Calculated properties

Q: What does r²SCAN+rVV10 give for MoSi<sub>6</sub>PSe<sub>8</sub>S<sub>8</sub> (P1)?
A: The theoretical density is 3.35 g/cm³ and the atomisation energy per atom is 4.01 eV atom⁻¹.

Task: estimate the r²SCAN+rVV10 result for a (02-21)-oriented Cd(OH)F surface (R3m).
Answer: E<sub>surf</sub> 0.68 J/m2

Task: estimate the r²SCAN+rVV10 result for Ti<sub>2</sub>CBi (C2/m).
Answer: V/N 17.4 A^3/atom

Task: estimate the r2SCAN meta-GGA result for Na<sub>3</sub>SF (Im-3).
Answer: enthalpy of formation -1.92 eV atom⁻¹

Task: estimate the GGA-PBEsol result for tantalum vanadium indium carbide (TaV<sub>2</sub>In<sub>2</sub>C<sub>2</sub>) (P-3m1).
Answer: calculated band-gap energy 0.00 eV

Q: What does HSE06+D3 give for Cs8TaNbAs2S6 (R3)?
A: The net spin moment is 0.00 μ_B/atom.

Q: What does GGA-PBEsol give for titanium tantalum tin carbide (Ti<sub>5</sub>Ta<sub>4</sub>Sn<sub>4</sub>C<sub>6</sub>) (P3m1)?
A: The net spin moment is 0.00 μ_B/atom.

Q: What does r2SCAN meta-GGA give for the (100) surface of magnesium hafnium zirconium nitride (MgHfZr<sub>4</sub>N<sub>6</sub>) (Cmmm)?
A: The E<sub>surf</sub> is 1.55 J/m2.

Q: What does an estimate of Ce³⁺'s light (r²SCAN+U ΔSCF and a learned potential's force constants, scaled to measurement) give for Cs<sub>2</sub>NaGdHF<sub>5</sub> (Amm2)?
A: The estimated E<sub>em</sub> (Ce³⁺, 5d→4f) is 2.29 eV.

Task: estimate the r2SCAN meta-GGA result for the (001) surface of strontium hafnium titanium oxide (Sr<sub>2</sub>HfTiO<sub>6</sub>) (P2<sub>1</sub>/c).
Answer: E<sub>surf</sub> 1.30 J/m2

Task: estimate the r2SCAN meta-GGA result for AcTa<sub>2</sub>Ru<sub>3</sub> intermetallic (P4/mmm).
Answer: bulk modulus 171 GPa

Q: What does r2SCAN meta-GGA give for the (110) surface of beryllium platinum bromide (BePtBr<sub>6</sub>) (P1)?
A: The E<sub>surf</sub> is 0.05 J/m2.

Q: What does HSEsol give for Tl<sub>2</sub>Ag<sub>7</sub>Zn<sub>16</sub>Al<sub>7</sub>Te<sub>32</sub> (Cmm2) (no spin)?
A: The enthalpy of formation is -0.48 eV atom⁻¹.

Task: estimate the r²SCAN+rVV10 result for Cu<sub>9</sub>Mg<sub>2</sub>GaSn<sub>4</sub>Te<sub>16</sub> (P-42m).
Answer: calculated band-gap energy 0.00 eV

Task: estimate the r2SCAN meta-GGA result for niobium nickel silicide (Nb<sub>3</sub>Ni<sub>2</sub>Si) (Fd-3m).
Answer: mean formation energy of a set of vacancies 2.38 eV

Task: estimate the r2SCAN meta-GGA result for a (110)-oriented CuAlSi<sub>2</sub>N<sub>4</sub> surface (Pc) (remark: may be polar).
Answer: E<sub>surf</sub> 2.11 J/m2